DFT results

formula; space group; system; measured; method; theoretical E_gap [eV]
ordered W0.5Mo0.5Te2; -; sheet; -; DFT (PBE); 1.2
GeZrO4; P-4m2, tetragonal; -; -; PBE0@PBE; 3.3
ordered MoSe1.5Te0.5; P3m1, trigonal; -; MoSe1.5Te0.5 (alloy, P63/mmc): optical gap 1.42 eV (1 layer, photoluminescence peak); HSE06 hybrid DFT; 1.0
Si-I; -; -; band gap 1.1 eV (crystalline); HSE06 hybrid DFT; 1.2